Computed values

| compound | space group | system | method | remark | result | lab value |
|---|---|---|---|---|---|---|
| Ta2O5 | Cmmm | +2% biaxial strain in the (100) plane | DFT (PBE) | - | calculated VBM–CBM gap 2.15 eV | Ta2O5 (phase not stated): band gap = 4.0 eV (n-type) |
| Ta₂W₃Nb | No. 35 | - | optB88-vdW | - | D(E) averaged from about 0.2 eV below to about 0.2 eV above EF 0.754 states/eV per atom | - |
| A15 Mo3Ga | Pm-3n | +2.4% biaxial strain in the (110) plane | DFT (PBE) | - | D(E) averaged from about 0.2 eV below to about 0.2 eV above EF 0.471 states/eV per atom | - |
| Ti3Nb2Al11 | P4mm | - | DFT (PBEsol) | - | formation energy from the elements -0.40 eV per atom | - |
| Ba2ZrTiO6 | Amm2 | +2% biaxial strain in the (100) plane, other dimensions held | DFT (PBE) | - | average distance from each atom to its closest neighbor 2.137 Å; shortest Ba nearest-neighbour distance 2.829 Å; largest Ba–ligand distance in the first coordination shell 3.255 Å | - |
| WMo₃S₈ | No. 25 | - | rSCAN | - | hole effective mass mh* harmonically averaged over directions 0.735 mₑ | - |
| WMoS2Te2 | P3m1 | - | hybrid DFT (HSE06) | - | calculated direct band gap 1.723 eV | - |
| yuanjiangite (AuSn) | - | - | DFT (r2SCAN) | - | D(E) averaged from about 0.2 eV below to about 0.2 eV above EF 0.313 states/eV per atom; mean Fermi speed 12.04 10⁵ m/s | - |
| L12 AuCu₃ | No. 221 | - | DFT (PBEsol) | doubtful | mean Fermi speed 8.274 10⁵ m/s | - |
| Ca2YInTe5 | P21 | - | HSE06@PBE | - | calculated direct band gap 1.558 eV | - |
| ScSbSe₂Te | No. 160 | - | PBE+D3(BJ) | - | elastic modulus C33 60.71 GPa; elastic modulus C44 28.43 GPa | - |
| Al2CoCu | P4/mmm | +2.4% uniaxial strain along [110] | DFT (PBEsol) | - | average lateral strain -0.746 % | - |
| PbCdSe₂ | No. 156 | - | DFT (PBEsol) | - | formation energy from the elements -0.40 eV per atom | - |
| CoNi₃Ge₂Si₂ | No. 99 | uniaxial [001] strain of -0.8% | DFT (LDA) | - | D(E) averaged from about 0.2 eV below to about 0.2 eV above EF 0.232 states/eV per atom | - |
| perovskite-type YRh₃B | No. 221 | - | DFT (r2SCAN) | - | average volume per atom 14.6 A^3/atom | volume = 14.44 Å³/atom (diffraction) |
| monoclinic Ag₂CO₃ | - | - | rSCAN | - | me* 0.68 mₑ | - |
| B1 ZrC | - | - | DFT (PBEsol) | - | D(E) averaged from about 0.2 eV below to about 0.2 eV above EF 0.153 states/eV per atom; mean Fermi speed 5.631 10⁵ m/s | - |
| Cd₂SeSO₈ | No. 6 | ε_biax = +2% in the (001) plane | DFT (PBE) | - | average volume per atom 14.1 A^3/atom | - |
| Na₂TaNbO₆ | No. 225 | - | SevenNet-l3i5 (machine-learned potential) | - | frequency of the lowest Γ-point optical mode (negative values denote imaginary frequencies) -125.7 cm-1 | - |
| 1T-HfS₂ | No. 164 | - | rev-vdW-DF2 | - | frequency of the lowest Γ-point optical mode (negative values denote imaginary frequencies) 148.9 cm-1 | - |
| MgGeO3 | R32 | -1.6% biaxial strain in the (11-20) plane | rigid-ion Morse (force field) | - | average volume per atom 9.6 A^3/atom | unstrained MgGeO3 (C2/c): volume = 10.88 Å³/atom (293 K, diffraction) |
| Ga₄Se₃S | No. 156 | uniaxial [11̄00] strain of -1% | PET-OMat-S+D3(BJ) (machine-learned potential) | - | average volume per atom 23.6 A^3/atom | - |
| TiHfSi₄ | No. 22 | - | PET-MAD-S 1.6 (machine-learned potential) | - | average volume per atom 15.1 A^3/atom | - |
| CdZnS2 | P-4m2 | on the lattice of CdZnSe2 | PET-MAD-S 1.6 (machine-learned potential) | - | shear modulus (VRH average) 23.82 GPa; Young's modulus (Voigt–Reuss–Hill average) 57.77 GPa; elastic modulus C11 68.56 GPa; elastic modulus C12 7.76 GPa; elastic modulus C13 22.93 GPa; elastic modulus C33 57.11 GPa | - |
| Ba₂MnReSb₄ | No. 119 | uniaxial [110] strain of -0.75% | DFT (PBE) | - | calculated VBM–CBM gap 0.00 eV | - |
| KCaCl3 | Pm-3m | - | optB88-vdW | - | average volume per atom 30.5 A^3/atom | - |
| FeCoPtNi | No. 47 | ε_biax = -1% in the (001) plane | DFT (PBE) | - | calculated VBM–CBM gap 0.00 eV | - |
| GaAl3N4 | P3m1 | - | GW (G₀W₀@PBE) | - | calculated VBM–CBM gap 4.63 eV | Al0.75Ga0.25N (alloy, wurtzite, P63mc): band gap = 5.25 eV (film, 300 K, deep-UV photoluminescence) |
| CaNb₂O₆ | No. 136 | ε_biax = -1.2% in the (001) plane | PW91 | - | me* 1.12 mₑ | - |
| HfTiNb₂N₄ | No. 10 | ε_biax = +0.75% in the (001) plane | MACE-MPA-0 (machine-learned potential) | - | total energy per atom referenced to zero strain 1.177 meV per atom; average in-plane stress (σxx + σyy)/2 (tensile > 0) 2.259 GPa | - |
| MgSn₃Cd₂O₆ | No. 99 | external pressure of 3 GPa | SevenNet-l3i5+D3(BJ) (machine-learned potential) | - | average volume per atom 14.6 A^3/atom | - |
| Cs₂CdZnO₃ | No. 7 | ε_biax = +2% in the (100) plane | DFT (PBEsol) | - | lattice constant a 6.201 Å; cell parameter along the b axis 6.640 Å; c 7.096 Å; mass density 6.197 g/cm³; average distance from each atom to its closest neighbor 2.268 Å; shortest Cs nearest-neighbour distance 2.791 Å | - |